Calculated properties

Crystal	Symmetry	System	experiment	Functional	Result
Mg2CdZnS4	Cm, #8	-	-	DFT-HSE06	formation energy from the elements -1.22 eV per atom
In2GaBSb4	Pmm2, #25	-	-	DFT-PBEsol	average volume per atom 28.3 Å^3/atom
MgPtPd2	P4/mmm, #123	+2% biaxial strain parallel to (001), zero out-of-plane strain	-	vdW-DF-cx	N(E) within ~0.2 eV of E_F 0.970 states/eV per atom; mean Fermi speed 3.613 10⁵ m/s; ΔE vs. the undeformed cell 11.68 meV per atom; mean in-plane stress (negative in compression) 5.969 GPa
Sr2YSbO6	C2/m, #12	-	-	GW (G0W0 from HSE06)	calculated band-gap energy 6.55 eV
SiC	I212121	-	SiC (adamantine): Debye temperature 1185 K (single crystal)	PET-OMAD-S (machine-learned potential)	Debye temperature derived from elastic moduli 948.5 K
MnCoPtNi	Pmmm	+1.5% biaxial strain in the (001) plane	-	PBEsol+DMFT	maximum PM-phase persistent d-shell moment 3.735 Bohr magnetons; largest instantaneous d-electron local moment 3.867 Bohr magnetons
Nb3Au2	I4/mmm, #139	uniaxially strained by -1.5% along [100]	unstrained Nb3Au2 (I4/mmm): volume 17.34 Å³/atom (diffraction)	BLYP	average volume per atom 18.7 Å^3/atom
K4H2ClBr	P2/m, #10	-3% (001) biaxial strain	-	r2SCAN+D4	calculated minimum direct band gap 4.250 eV
CaGa2Bi2O7	R32, #155	-	-	r2SCAN+D3(BJ)	conduction-band effective mass 0.91 m_e
TiGe	P6_3/mmc, #194	-	-	HISS	lowest ω_opt(Γ) (< 0 if imaginary) 168.1 1/cm
LaCo4Al3	R-3m, #166	-	-	DFT-HSE06	formation energy from the elements -0.10 eV per atom
AuAlS2	R-3m, #166	+1% (0001) biaxial strain	-	PBEsol on HSE06 bands + SOC	isotropically averaged electron mobility μ_e at 300 K 447.7 cm2/V·s; electron mobility (strain-plane average, 300 K) 455.4 cm2/V·s; electron drift mobility at 300 K, perpendicular to the strain plane 432.4 cm2/V·s; Tr(μ_h)/3 at T = 300 K 50.09 cm2/V·s; average μ_h in the strain plane at 300 K 47.32 cm2/V·s; μ_p normal to the strained plane at 300 K 55.63 cm2/V·s